Simulation summary

Task: estimate the rev-vdW-DF2 result for Ag4Cu3In3 in #38 (at p = 10 GPa).
Answer: atomic volume 16.3 Å³/atom

Q: What does PBE give for ordered Sn0.25Ge0.25Si0.5O2 in #143 (+0.8% biaxial strain parallel to (0001))?
A: The reciprocal of the direction-averaged inverse hole effective mass is 2.635 mₑ, the strain energy per atom is 0.196 meV per atom and the mean biaxial stress (tension positive) is 0.473 GPa.

Q: What does PBE give for YGaAl2O6 in #155 (R32-type order, 0% pairs of dissimilar atoms)?
A: The heat of formation is -2.76 eV atom⁻¹.

Task: estimate the PBEsol result for 10H-ZnS (+2.4% axial strain in the [0001] direction).
Answer: theoretical band gap Eg 1.77 eV
Measurements on unstrained ZnS (sphalerite, F-43m) find a band gap of 3.6 eV (at Γ).

Task: estimate the GW (G0W0 from PBE) result for ordered Hf0.5Ti0.5O2 in #119 (+0.8% biaxial strain parallel to (001)).
Answer: theoretical band gap Eg 3.98 eV
In experiments on Hf0.5Ti0.5O2 (orthorhombic, Pbcn), the optical gap is 3.42 eV (film, as deposited, indirect allowed transition, XPS Hf:Ti 0.48:0.52, optical absorption).

Q: What does SCAN give for ordered Al0.75In0.25N in #221 (-3% axial strain in the [110] direction)?
A: The theoretical band gap Eg is 2.59 eV.

Task: estimate the AM05 result for NiIn2S4 in #227.
Answer: net spin moment 0.20 Bohr magnetons per atom

Q: What does BKS (force field) give for quartz (SiO2) in #152 (+1% axial strain in the [0001] direction)?
A: The atomic volume is 12.8 Å³/atom.
Experimentally, unstrained SiO2 (P3121) has a volume of 12.58 Å³/atom (diffraction).